Task: estimate the GAM result for Bi on the Ge site (site 1 of 2) in platinum germanide (Pt2Ge) in P31m (1 of 18 replaced).
Answer: density of states within about 0.4 eV of the Fermi level 0.206 states/eV per atom

Task: estimate the mBEEF result for a (110) film of MgScAu2 (about 9 Å thick).
Answer: calculated band gap 0.00 eV

Task: estimate the LDA result for intermetallic Ca2AuGa (010) in Amm2 (thickness t = 6.1 Å) (remark: doubtful: it includes the strain energy of another functional's geometry).
Answer: surface energy 0.88 J/m²

Task: estimate the PET-MAD-S 1.6 (machine-learned potential) result for a neutral interstitial H atom in Ga3 In3 P1 Sb5 in Cm (36-atom cell, μ_i = μ_i(pure element)).
Answer: formation energy 0.96 eV

Task: estimate the TASK result for an ultrathin sheet of B1 Bi1 Ca1 S4 in C2/m (thickness 1 layer).
Answer: ionization potential 6.40 eV

Q: What does r2SCAN give for Rb2 S2 Se2 Sr1 Zn2 in Cm?
A: The volume is 28.2 Å³ per atom.

Q: What does HSE06 give for a (100) film of Ag4In5 (about 10 Å thick) (remark: doubtful)?
A: The density of states within about 0.2 eV of the Fermi level is 0.250 states/eV per atom.

Q: What does r2SCAN+D3(BJ) give for a neutral Bi-on-In antisite (site 1 of 3) in BiIn3Sb2Te9 in P1 (30-atom cell)?
A: The mean outward shift of the defect site's first shell of neighbours is 0.110 Å and the largest shift of a host atom is 0.147 Å.

Q: What does rVV10 give for a neutral interstitial Cu atom in Hg1 I1 N1 O3 in Pnma (48-atom cell, μ_i = μ_i(pure element))?
A: The formation energy is 1.06 eV.

Task: estimate the HSE06 result for Lu on the Sc site (next to 3 La and 9 Sc) in intermetallic La2Sc3 in R-3m (1 of 21 replaced).
Answer: density of states within about 0.4 eV of the Fermi level 1.028 states/eV per atom

Q: What does HISS give for Ba3FeNb2O9 in P-3m1?
A: The largest spin moment on one atom is 3.626 μB.

Q: What does HSE06 give for the (101) facet of scandium germanide (Sc2Ge) in P4/nmm (thickness t = 10.6 Å) (remark: doubtful: it includes the strain energy of another functional's geometry)?
A: The surface energy is 1.70 J/m².

Task: estimate the HSE06 result for intermetallic HfNb6Mo2 (001) in C2/m (thickness t = 9.3 Å).
Answer: calculated band gap 0.00 eV

Q: What does PBEsol give for a thin film exposing the (100) face of intermetallic VPd2 (approximately 12 Å thick, with Pt on the outermost Pd sites)?
A: The work function is 4.89 eV.

Task: estimate the sX-LDA result for ordered Mg0.5Hg0.5I in R-3m.
Answer: calculated band gap 2.69 eV

Task: estimate the HSE06 result for magnesium rhodium aluminum silicide (Mg4Rh8AlSi3) in Pm-3m.
Answer: formation energy -1.03 eV per atom

Q: What does HSE06+D3 give for an ultrathin sheet of titanium(II) chloride (TiCl2) in Fmm2 (thickness of 4 layers)?
A: The mean distance to the nearest neighbour is 2.436 Å, the height between the outermost atoms is 22.55 Å and the mean spacing of the layers is 6.467 Å.

Experimentally, bulk Ti (P63/mmc) has a band gap of 0 eV (a metal, no gap).
Task: estimate the HSE06 result for hcp titanium (10-11) (thickness t = 6.6 Å).
Answer: calculated band gap 0.00 eV

Q: What does r2SCAN give for intermetallic RhPd4Ni4 in I4/mmm?
A: The volume is 13.1 Å³ per atom.

Q: What does HISS give for intermetallic Ti3RhPt2 in P4/mmm?
A: The calculated band gap is 0.00 eV.

Q: What does WC give for magnesium nickel telluride (MgNi2Te3) in P6322?
A: The density of states within about 0.4 eV of the Fermi level is 0.617 states/eV per atom, the shear modulus (Hill average) is 27.18 GPa, the Young's modulus (Hill average) is 73.55 GPa, the highest zone-centre vibration of the computed cell is 292.0 cm⁻¹, the Poisson's ratio (Hill average) is 0.353 and the longitudinal speed of sound in a polycrystal is 4.117 km/s.

Task: estimate the r2SCAN result for calcium scandium hafnium arsenide (Ca3Sc2HfAs6) in C2/m.
Answer: formation energy -1.36 eV per atom

Q: What does r2SCAN+D3(BJ) give for intermetallic SrGa2Al (001) in Pnma (thickness t = 11.4 Å) (remark: doubtful)?
A: The density of states within about 0.2 eV of the Fermi level is 0.370 states/eV per atom.

Q: What does HSE06 give for the (100) surface of beta-WB in Cmcm (7.9 Å film)?
A: The work function is 4.86 eV.

Task: estimate the LDA result for Al1 As1 Ga3 N1 P2 in Pm.
Answer: formation energy -0.34 eV per atom

Q: What does PBEsol give for As on the Ge site in barium rhodium germanide (BaRh2Ge2) in I4/mmm (10% As doping)?
A: The density of states within about 0.4 eV of the Fermi level is 0.387 states/eV per atom.

Q: What does r2SCAN give for Sn3SiSe5O3 in C2?
A: The volume is 23.8 Å³ per atom.

Q: What does HSE06 give for strontium lead selenide (SrPb4Se5) in Immm?
A: The formation energy is -0.94 eV per atom.

Task: estimate the PBEsol result for a neutral In vacancy (site 6 of 6) in In6P2As3Sb in P1 (24-atom cell, from the pure elements).
Answer: formation energy 3.08 eV

Task: estimate the PBEsol result for ZrTeSe in Cm.
Answer: density 7.068 g/cm³, mean distance to the nearest neighbour 2.800 Å, lattice constant a 10.80 Å, lattice constant b 3.714 Å, lattice constant c 8.135 Å and β of the conventional cell 120.9 °

Q: What does vdW-DF3-opt2 give for Au on the Cu site in barium copper oxide (Ba2CuO4) in I4/mmm (1 of 5 replaced)?
A: The density of states within about 0.4 eV of the Fermi level is 0.559 states/eV per atom.

Q: What does BEEF-vdW give for the (110) surface of RuCuAl2 in Fm-3m (10.5 Å film)?
A: The work function is 4.90 eV.